DFT results

La2Ni3Zn2 (No. 12)
functional: DFT-r2SCAN
volume-normalized absorption cross section of a small nanosphere in water (400–700 nm): 14 μm²/μm³
volume-normalized absorption cross section of a small nanosphere in water (700–1350 nm): 5.0 μm²/μm³

Hf2Co3 (No. 64)
functional: DFT-r2SCAN
plasma frequency: 2.23 eV
rms band velocity at the Fermi level: 2.01 ×10⁵ m/s
product of resistivity and mean free path: 21.6 ×10⁻¹⁶ Ω m²
minimum plasma energy ħω_p: 1.79 eV
Drude plasma energy (maximum over directions): 2.84 eV
resistivity scaling figure of merit ρλ for the best axis: 14.0 ×10⁻¹⁶ Ω m²

SrIn5Al (P4/mmm)
functional: DFT-r2SCAN
Fermi-level DOS projected onto Sr 4d orbitals (per eV per Sr atom): 0.29
Fermi-level DOS projected onto In 5s orbitals (per eV per In atom): 0.094
Fermi-level DOS projected onto In 5p orbitals (per eV per In atom): 0.33
Fermi-level DOS projected onto Al 3p orbitals (per eV per Al atom): 0.15

PbSn5Br12 (No. 12)
functional: r2SCAN+rVV10
per-atom electron population of the occupied Pb(6s) states: 2.0
barycentre of the filled part of the Pb 6s band referenced to the valence band edge Ev: -6.91 eV
per-atom electron population of the occupied Pb(6p) states: 1.4
per-atom electron population of the occupied Sn(5s) states: 2.0
barycentre of the filled part of the Sn 5s band referenced to the valence band edge Ev: -4.90 eV
per-atom electron population of the occupied Sn(5p) states: 1.4

Hf2Ni2Ag (No. 127)
functional: DFT-r2SCAN
heat of formation: -0.4 eV per atom

Li4SrIn8 (I4/mmm)
functional: DFT-r2SCAN
real part of the relative permittivity at 633 nm: -15
optical dielectric constant (imaginary part, 633 nm): 22

SmCo3B2 (P6/mmm)
functional: DFT-r2SCAN
mean atomic volume: 11 Å^3/atom
expt.: volume 11.29 Å³/atom (diffraction)

Rb3Sr2PaO6 (No. 12)
functional: DFT-r2SCAN
mean Bader basin volume V_Bader of Rb: 24.9 Å³
mean Bader basin volume V_Bader of Sr: 17.4 Å³
mean Bader basin volume V_Bader of Pa: 16.1 Å³
mean Bader basin volume V_Bader of O: 17.0 Å³